First-principles data

| compound | symmetry | system | lab value | functional | remark | result |
|---|---|---|---|---|---|---|
| PdSeS | P21/c | +0.5% uniaxial deformation along [001] | - | rVV10 | without LO-TO splitting | highest zone-center phonon frequency 400 cm-1 |
| Ge2BiSbTe5 | Cm | -2.25% biaxial strain in (001), no Poisson relaxation | - | DFT (PBEsol) | - | energy relative to the unstrained cell 11.48 meV/atom; mean in-plane stress, positive in tension -2.765 GPa |
| rock-salt SnTe | - | - | volume = 31.11 Å³/atom (diffraction) | DFT-LDA | - | volume 30.5 Å³/atom |
| Pb2SnTiO6 | P4/mmm | pressurized to 6 GPa | - | DFT (PBEsol) | - | lattice constant a 3.967 Å; lattice constant c 7.886 Å; density 9.058 g/cm³; mean distance to the nearest neighbour 2.110 Å; shortest distance from Pb to its first shell of neighbours 2.744 Å; longest distance from Pb to its first shell of neighbours 2.850 Å |
| InAuO | P4/mmm | - | - | DFT-LDA | without LO-TO splitting | highest zone-center phonon frequency 311 cm-1 |
| LiAuTe | P63/mmc | - | - | PBE+D3(BJ) | doubtful: it relaxed to a cell whose proportions differ from the given one's by over 8% | volume 21.9 Å³/atom |
| HfMoN2 | P-6m2 | biaxial ε_∥ = -3%, (0001) plane | - | PET-OMAD-S (machine-learned potential) | - | volume 11.8 Å³/atom |
| Ta2MoCd | Fm-3m | - | - | DFT (PBEsol) | - | formation energy 0.26 eV/atom |
| alpha-Li2O | - | biaxial ε_∥ = -1%, (111) plane | - | HSE06@PBE | - | calculated smallest direct gap 7.265 eV |
| Ti2InC | P63/mmc | - | - | DFT (PBEsol) | - | formation energy -0.76 eV/atom |
| TiSiO4 | P-6m2 | - | - | DFT (PBEsol) | - | calculated smallest direct gap 3.941 eV |
| CrPbO4 | Cmmm | -0.5% biaxial strain in the (001) plane | unstrained CrPbO4 (crocoite, P21/c): density = 6.108 g/cm³ (calculated from X-ray cell) | DFT (PBEsol) | - | lattice constant a 6.642 Å; lattice constant b 6.688 Å; lattice constant c 3.146 Å; density 7.679 g/cm³; mean distance to the nearest neighbour 1.944 Å; shortest distance from Pb to its first shell of neighbours 2.135 Å |
| WMoO6 | - | atomically thin sheet | - | DFT (PBE) | doubtful | electron affinity 8.00 eV |
| Nb6InGa | Pm-3 | - | - | MACE-MPA-0 (machine-learned potential) | - | lowest optical phonon at the zone centre (negative if imaginary) 37.34 cm⁻¹ |
| BeCdSi2P4 | I-4 | - | - | DFT-LDA | - | hole mass (harmonic mean over directions) 0.298 m_e |
| SiSn | Cm | biaxial ε_∥ = -1%, (001) plane | - | DFT (PBEsol) | - | energy relative to the unstrained cell 1.874 meV/atom; mean in-plane stress, positive in tension -1.128 GPa |
| elpasolite Rb2KInF6 | - | biaxial ε_∥ = +3.6%, (001) plane | unstrained Rb2KInF6 (Fm-3m): volume = 18.78 Å³/atom (298 K, diffraction) | r2SCAN meta-GGA | - | volume 20.2 Å³/atom |
| Hf4ZrFeAs9 | P4/n | - | - | DFT (PBE) | - | largest spin moment on one atom 1.570 μB |
| BaTiGe | P4/nmm | +1.6% biaxial strain in the (001) plane | - | r2SCAN meta-GGA | - | strain normal to the (001) plane -0.983 % |
| HgGeN2 | P3m1 | - | - | PET-MAD-S 1.6 (machine-learned potential) | - | shear modulus (Hill average) 53.05 GPa; Young's modulus (Hill average) 139.9 GPa; elastic constant C11 169.4 GPa; elastic constant C12 82.01 GPa; elastic constant C13 94.09 GPa; elastic constant C33 338.6 GPa |
| TiAl2 | Cmmm | - | volume = 16.09 Å³/atom (diffraction) | EAM (force field) | - | volume 17.1 Å³/atom |
| L12 Pd3Fe | Pm-3m | - | bulk modulus = 188 GPa (atomically ordered cubic (Cu3Au type), single crystal, high-pressure single-crystal neutron diffraction) | DFT (PBE) | - | bulk modulus 169 GPa |
| antiperovskite MgCo3C | - | - | - | DFT-LDA | - | largest spin moment on one atom 0.253 μB |
| MgZnNI | R3m | pressurized to 4 GPa | - | DFT (PBE) | - | calculated band gap 0.00 eV |